CsPd2Hg3 (space group P6/mmm) | r²SCAN+rVV10 | E_form -0.26 eV/atom
CaHfF6 (space group Fm-3m) | r2SCAN meta-GGA | E_form -4.14 eV/atom
ilmenite-type CaPbO₃ (space group R3̄, #148) | r2SCAN meta-GGA | E_form -1.96 eV/atom
CaTl₂Pb₂ (space group C2/m, #12) | r²SCAN+rVV10 | E_form -0.26 eV/atom
Cs3TaTe4 (space group I-43m) | r²SCAN+rVV10 | E_form -0.98 eV/atom
LiMn₂F₅ (space group Cmcm, #63) | r²SCAN+U | E_form -2.96 eV/atom
Li₃CuMn₂Te₄ (space group P4̄2m, #111) | r2SCAN meta-GGA | E_form -0.69 eV/atom
TiBAsO₆ (space group C2, #5) | HSE06 hybrid DFT | E_form -2.17 eV/atom
NH4SnI5 (space group P-42m), no spin | r2SCAN meta-GGA | E_form -0.41 eV/atom
LuPaRh₂ (space group P2₁/c, #14) | DFT (PBEsol) | E_form -0.82 eV/atom
Li₇Ti₂Ag₆ (space group I4/mmm, #139) | r2SCAN meta-GGA | E_form -0.11 eV/atom
BaNi2Ga2 (space group Cmcm) | r²SCAN+rVV10 | E_form -0.35 eV/atom
Na₂S (space group P4₂/mmc, #131) | r2SCAN meta-GGA | E_form -0.89 eV/atom; vs measured: Na2S (Fm-3m): formation enthalpy -365 kJ/mol (298 K, thermochemical tables)
Tl₂Cu₂SnS₄ (space group Ibam, #72) | r2SCAN meta-GGA | E_form -0.41 eV/atom
DyPt₂In (space group P6₃/mmc, #194) | DFT (PBE) | E_form -0.96 eV/atom
Tl3ScF6 (space group R-3c) | r2SCAN meta-GGA | E_form -2.85 eV/atom
TaNbTe (space group P4/nmm, #129) | DFT (PBE) | E_form -0.28 eV/atom
NaBaSb (space group P6̄2m, #189) | BEEF-vdW | E_form -0.89 eV/atom
Mn3Ni3Ga2 (space group P-6m2) | r2SCAN meta-GGA | E_form -0.22 eV/atom
LiVAs (space group P4/nmm, #129) | r2SCAN meta-GGA | E_form -0.69 eV/atom
Ba₂CuO₂Br₂ (space group P2₁/m, #11) | r²SCAN+rVV10 | E_form -2.12 eV/atom
CaCdZn (space group P6₃/mmc, #194) | r2SCAN meta-GGA | E_form -0.31 eV/atom
La₃SnSe₃ (space group C2, #5) | r2SCAN meta-GGA | E_form -1.94 eV/atom
Bi₆Cd₃Te₂Cl₈ (space group C2/m, #12), no spin | r²SCAN+rVV10 | E_form -0.86 eV/atom